First-principles data

Task: estimate the PBEsol result for Ga₂AlN₃ (space group P3m1).
Answer: volume 11.1 Å³/atom

Task: estimate the PBEsol result for BaSrZr2O6 (space group Amm2).
Answer: lattice constant a 8.309 Å, lattice constant b 5.877 Å, lattice constant c 5.894 Å, density 5.808 g/cm³ and mean distance to the nearest neighbour 2.207 Å

Measurements on ZnPt (P4/mmm) find a volume of 14.40 Å³/atom (diffraction).
Q: What does LDA give for L10 ZnPt (space group P4/mmm)?
A: The volume is 13.5 Å³/atom.

Task: estimate the PBE result for LiBiHf₂O₆ (space group C2/m).
Answer: volume 15.4 Å³/atom

Q: What does PBE give for Ba₂HfO₄ (space group I4/mmm) (under 4 GPa)?
A: The shear modulus (Hill average) is 63.61 GPa, the Young's modulus (Hill average) is 164.0 GPa, the elastic constant C11 is 254.9 GPa, the elastic constant C12 is 66.61 GPa and the elastic constant C13 is 75.95 GPa.

Measurements on WSSe (P3m1) find a highest zone-centre phonon of 422 cm⁻¹ (film, 1 layer, 10 K, Raman).
Task: estimate the rev-vdW-DF2 result for WSSe (space group P-6m2) (remark: without LO-TO splitting).
Answer: highest zone-center phonon 420 cm-1

In the lab, unstrained Ti (P63/mmc) shows a volume of 17.66 Å³/atom (diffraction).
Q: What does r2SCAN give for alpha-Ti (space group P63/mmc) (+2.25% uniaxial strain along [0001])?
A: The volume is 17.5 Å³/atom.

Task: estimate the SCAN result for Cs₂PbPBr (space group Cmmm).
Answer: volume 43.1 Å³/atom

Task: estimate the PET-OMat-S (machine-learned potential) result for AgAl₂S₄ (space group I4/mmm).
Answer: lowest optical phonon at the zone centre (negative if imaginary) -195.4 cm⁻¹

Q: What does PBE+D3(BJ) give for Al4As3P (space group P-43m)?
A: The electron effective mass is 0.37 m_e.

Q: What does PBEsol give for BaNiOSe (space group Cmcm)?
A: The density of states within about 0.2 eV of the Fermi level is 0.756 states/eV per atom.

Task: estimate the revPBE result for ordered Sn₀.₂Ge₀.₈S (space group R3m).
Answer: electron effective mass 0.43 m_e

Q: What does PBE+D4 give for CdZn3O4 (space group I-42m) (remark: doubtful: it includes the strain energy of another functional's geometry)?
A: The formation energy is -1.37 eV/atom.

Task: estimate the r2SCAN result for HfGeO₄ (space group P4̄2₁m) (remark: without LO-TO splitting).
Answer: highest zone-center phonon 836 cm-1

Experiment gives unstrained CaBr2 (Pnnm) a volume of 32.74 Å³/atom (diffraction).
Task: estimate the PBE result for rutile-type CaBr₂ (ε_[110] = -1%, uniaxial).
Answer: volume 34.4 Å³/atom

When unstrained Cu2MnSn (L2_1, Fm-3m) is measured, the saturation moment per atom is 1.03 μB.
Task: estimate the LDA result for Cu₂MnSn (space group Cmcm) ((100) in-plane biaxial strain of -2.25%).
Answer: magnetic moment 0.91 μB/atom

Q: What does PET-OMAD-S (machine-learned potential) give for SnGeS2 (space group P4/mmm)?
A: The elastic constant C44 is 14.31 GPa, the Poisson's ratio (Hill average) is 0.319, the longitudinal speed of sound in a polycrystal is 4.615 km/s, the transverse speed of sound in a polycrystal is 2.381 km/s and the elastic Debye temperature is 285.9 K.

Task: estimate the PET-MAD-S 1.6+D3(BJ) (machine-learned potential) result for WMoS₂Se₂ (space group Cm) ([010]–[001] shear strain: +3.6%).
Answer: energy relative to the unstrained cell 6.347 meV/atom and shear stress 2.941 GPa

Task: estimate the rVV10 result for Ge₄NF₄Cl (space group Cm) (remark: doubtful).
Answer: hole mass (harmonic mean over directions) 1.524 m_e

Q: What does PBEsol give for ScGaB₂N₄ (space group P4̄2m)?
A: The electron effective mass is 1.12 m_e.

Task: estimate the PBE result for MgZr₁₁Si₈ (space group P4/m).
Answer: density of states within about 0.4 eV of the Fermi level 0.626 states/eV per atom

Task: estimate the SevenNet-0 (machine-learned potential) result for NaLiTaNbO₆ (space group R3).
Answer: elastic constant C44 42.21 GPa, Poisson's ratio (Hill average) 0.280, longitudinal speed of sound in a polycrystal 5.400 km/s, transverse speed of sound in a polycrystal 2.983 km/s and elastic Debye temperature 434.6 K

Task: estimate the LAK result for ordered TaW₁.₅Mo₀.₅ (space group Cmm2) (remark: doubtful: it includes the strain energy of another functional's geometry).
Answer: formation energy 0.02 eV/atom

Task: estimate the HSE06 result for BaPbPI (space group Pmm2) (under 2 GPa).
Answer: theoretical smallest direct gap 1.212 eV

Task: estimate the PBE result for Sr₂ZrRuO₆ (space group I4/m) (ε_[001] = +1%, uniaxial).
Answer: mean transverse strain -0.270 %

Task: estimate the SevenNet-l3i5 (machine-learned potential) result for Au₃PdCu₄Sn₄ (space group Amm2).
Answer: lowest optical phonon at the zone centre (negative if imaginary) 27.00 cm⁻¹

Q: What does r2SCAN+D3(BJ) give for Ga4Se3S (space group P3m1)?
A: The hole mass (harmonic mean over directions) is 0.363 m_e.

Q: What does LDA give for WPI (space group P-6m2) (on the lattice of WAsI)?
A: The density of states within about 0.2 eV of the Fermi level is 0.703 states/eV per atom.

Q: What does PBEsol give for CoNiGeSi (space group P2₁/m) ((010) in-plane biaxial strain of +2%)?
A: The lattice constant a is 5.346 Å, the lattice constant b is 3.098 Å, the lattice constant c is 5.952 Å, the density is 7.355 g/cm³, the mean distance to the nearest neighbour is 2.287 Å and the shortest distance from Ni to its first shell of neighbours is 2.293 Å.

Q: What does GLLB-SC give for HfZrO4 (space group Pc)?
A: The electron effective mass is 2.30 m_e.

Q: What does PBEsol give for LiInO₂ (space group I4₁/amd) (ε_[001] = -2%, uniaxial)?
A: The energy relative to the unstrained cell is 0.862 meV/atom and the uniaxial stress, positive in tension is -1.296 GPa.

Task: estimate the r2SCAN result for SnSi4CGe4 (space group R3m).
Answer: density of states within about 0.2 eV of the Fermi level 0.099 states/eV per atom